Simulation summary

Q: What does DFT-PBEsol give for MgZr2Ti (space group P4/mmm)?
A: The density of states within about 0.2 eV of the Fermi level is 0.933 states/eV per atom, the shear modulus (Hill average) is 36.90 GPa, the Young's modulus (Hill average) is 95.62 GPa, the elastic constant C11 is 153.2 GPa, the elastic constant C12 is 33.99 GPa and the elastic constant C13 is 59.95 GPa.

Q: What does SevenNet-0+D3(BJ) (machine-learned potential) give for K₂TiF₄Cl₂ (space group C2/m)?
A: The bulk modulus is 22 GPa.

Task: estimate the PBEsol+DMFT result for Pt₃Pd₃Ge₂Si (space group P6̄).
Answer: largest lasting moment of a d shell in the paramagnet 0.007 μB, largest instantaneous moment of a d shell 0.732 μB and mass enhancement of the quasiparticles 1.011

Q: What does SCAN give for Ga3AlN3Sb (space group Amm2) (remark: doubtful: it includes the strain energy of another functional's geometry)?
A: The formation energy is -0.17 eV/atom.

Task: estimate the hybrid DFT (HSE06) result for InAl₂P₂Sb (space group Cm).
Answer: calculated band gap 0.88 eV

Task: estimate the DFT (r2SCAN) result for TiSi₄C₅ (space group I4̄).
Answer: formation energy -0.27 eV/atom

Task: estimate the DFT-PBEsol result for In₆WO₁₂ (space group R3̄) (+3% biaxial strain in the (0001) plane).
Answer: volume 12.7 Å³/atom
In experiments on unstrained In6WO12 (R-3), the volume is 12.19 Å³/atom (diffraction).

Q: What does PET-OMat-S (machine-learned potential) give for BaSrInGaAl₂ (space group Imm2)?
A: The shear modulus (Hill average) is 18.02 GPa, the Young's modulus (Hill average) is 44.98 GPa, the highest zone-centre vibration of the computed cell is 239.3 cm⁻¹, the energy of mixing from BaSrGa2Al2 and BaSrIn2Al2 in the P4mm structure is 0.640 meV/atom, the Poisson's ratio (Hill average) is 0.248 and the longitudinal speed of sound in a polycrystal is 3.487 km/s.

Q: What does AM05 give for NaAlSe₂ (space group R3̄m) (remark: doubtful: it includes the strain energy of another functional's geometry)?
A: The formation energy is -0.98 eV/atom.

Q: What does PET-OMAD-S (machine-learned potential) give for BAl₆Sb₆As (space group R3m)?
A: The lowest optical phonon at the zone centre (negative if imaginary) is 28.62 cm⁻¹.

Task: estimate the PBEsol+DMFT result for SrNbNO₂ (space group P4mm) (+3% shear strain between [100] and [001]).
Answer: largest lasting moment of a d shell in the paramagnet 0.000 μB and largest instantaneous moment of a d shell 1.455 μB

Task: estimate the DFT (LDA) result for TaNiSi (space group F4̄3m) (-1% biaxial strain in the (001) plane).
Answer: volume 14.2 Å³/atom

Task: estimate the r²SCAN+rVV10 result for B31 NiSi (-2% uniaxial strain along [001]).
Answer: volume 11.7 Å³/atom
When unstrained NiSi (Pnma) is measured, the volume is 12.10 Å³/atom (diffraction).

Task: estimate the hybrid DFT (HSE06) result for NaICl6 (space group R-3).
Answer: calculated smallest direct gap 3.438 eV, shear modulus (Hill average) 4.54 GPa, Young's modulus (Hill average) 11.57 GPa, elastic constant C11 13.46 GPa, elastic constant C12 3.89 GPa and elastic constant C13 6.17 GPa

Q: What does DFT-PBEsol give for Ba₂NI (space group R3̄m)?
A: The calculated band gap is 0.96 eV.

Task: estimate the DFT (r2SCAN) result for SiO₂ (space group C2) (-0.8% biaxial strain in the (010) plane).
Answer: calculated band gap 6.43 eV
When unstrained SiO2 (phase not stated) is measured, the band gap is 9.0 eV (300 K).

Task: estimate the DFT-PBEsol result for CoPdNi4 (space group P3m1) (-1.2% uniaxial strain along [11-20]) (remark: without LO-TO splitting).
Answer: highest zone-center phonon frequency 300 cm-1

Q: What does vdW-DF2 give for PtAg₃ (space group Pm3̄m)?
A: The lowest optical phonon at the zone centre (negative if imaginary) is 95.51 cm⁻¹.

Task: estimate the DFT-PBEsol result for HfTaNbRu₃ (space group P4mm) (remark: without LO-TO splitting).
Answer: highest zone-center phonon frequency 213 cm-1

Task: estimate the PET-MAD-S 1.6 (machine-learned potential) result for YRuRhAs₂ (space group I4̄m2).
Answer: formation energy -0.86 eV/atom

Task: estimate the TASK result for RbCsMgBr2Cl2 (space group I4mm).
Answer: mean electron effective mass 0.50 m_e

Task: estimate the SevenNet-0 (machine-learned potential) result for Ga₂Al₃P₄As (space group Imm2) (+2.4% biaxial strain in the (010) plane).
Answer: volume 21.9 Å³/atom

Task: estimate the DFT (r2SCAN) result for Pb₃GeO₆ (space group R3̄).
Answer: formation energy -1.26 eV/atom

Task: estimate the DFT-PBEsol result for Rb₅NaS₂Te (space group P4/mmm).
Answer: shear modulus (Hill average) 4.49 GPa, Young's modulus (Hill average) 12.08 GPa, elastic constant C11 25.21 GPa, elastic constant C12 3.11 GPa, elastic constant C13 7.88 GPa and elastic constant C33 29.83 GPa